Simulation summary

PtB (P-3m1) by r2SCAN => volume 11.6 Å^3/atom; vs measured: PtB (P63/mmc): volume 9.91 Å³/atom (diffraction)
CaGe$_{2}$As$_{2}$ (R$\bar{3}$m, rhombohedral) by r2SCAN+rVV10 => volume 22.2 Å^3/atom
Tl$_{6}$Se$_{3}$I (P2$_{1}$/m, monoclinic) by r2SCAN+rVV10 => volume 33.0 Å^3/atom
hafnium zirconium titanium nitride Hf$_{2}$ZrTi$_{2}$N$_{5}$ (I4/mmm, tetragonal) by r2SCAN => volume 11.0 Å^3/atom
La2SiP2O2 (Ibam) by r2SCAN => volume 19.4 Å^3/atom
cadmium zinc sulfide Cd$_{3}$ZnS$_{4}$ (P6$_{3}$mc, hexagonal) by r2SCAN+rVV10 => volume 23.5 Å^3/atom
cadmium tin iridium oxide CdSnIrO$_{6}$ (P312, trigonal) by r2SCAN => volume 12.7 Å^3/atom
tantalum nickel germanide TaNiGe (Pnma, orthorhombic) by r2SCAN => volume 14.0 Å^3/atom